DFT results

crystal	symmetry	system	method	cell volume per atom [Å³/atom]	observed
orthorhombic SiC	Pbam	-	HSEsol	10.4	SiC (24-layer polytype, R3m): volume 10.37 Å³/atom (diffraction)
orthorhombic CsTlZnSiTe4	Fdd2	-	DFT-HSE06	39.8	-
triclinic indium molybdenum selenide (InMo3Se4)	P-1	-	DFT-r2SCAN	21.7	-
lepidocrocite-type VO(OH)	Cmc21	-	r2SCAN+rVV10	9.1	-
trigonal Cu4Ge2HI4Br	P-3m1	-	HSE06+D3	24.6	-
orthorhombic SrBe(CN2)2	Pnma	-	r2SCAN+rVV10	12.7	-
tetragonal BaSrScTaO6	I-4	-	DFT-r2SCAN	13.6	-
ReB2S4	P-1	-	r2SCAN+rVV10	16.0	-
LaCdPO	P4/nmm	-	DFT-r2SCAN	19.9	-
orthorhombic indium gallium phosphide (In3GaP4)	Pmn21	-	DFT-HSE06	24.2	-
orthorhombic yttrium titanium oxide (Y2Ti3O9)	P212121	-	DFT-r2SCAN	11.7	-
D88 V5Si3	-	-	DFT-r2SCAN	13.1	V5Si3 (I4/mcm): volume 13.21 Å³/atom (diffraction)
monoclinic SnBrF	P21	-	DFT-r2SCAN	27.9	-
orthorhombic sodium iron oxide (NaFeO2)	Pna21	-	r2SCAN+U	13.6	volume 13.60 Å³/atom (diffraction)
hexagonal hafnium indium boride (Hf2InB2)	P-6m2	-	DFT-r2SCAN	14.7	-
cubic Te	Pm-3m	spin-restricted	r2SCAN+rVV10	31.9	Te (P3221): volume 33.77 Å³/atom (diffraction)
cubic Si3(BO3)4	F-43c	-	r2SCAN+rVV10	14.9	-
BaZn2Sb2	Pnma	-	HSE06+D3	26.3	-
tetragonal Ca8YBiS4F14	P4mm	-	r2SCAN+rVV10	15.9	-
triclinic yttrium actinium scandium oxide (Y7Ac8ScO24)	P-1	-	DFT-r2SCAN	15.8	-
tetragonal Tm2CdO2Cl4	P-4m2	-	r2SCAN+D4	20.9	-
rhombohedral potassium molybdenum oxide (K12MoO6)	R-3	-	DFT-r2SCAN	36.2	-
Ca3Ga4Al7	C2/m	-	DFT-r2SCAN	19.5	-
TmGa2Te3	Immm	-	DFT-r2SCAN	28.8	-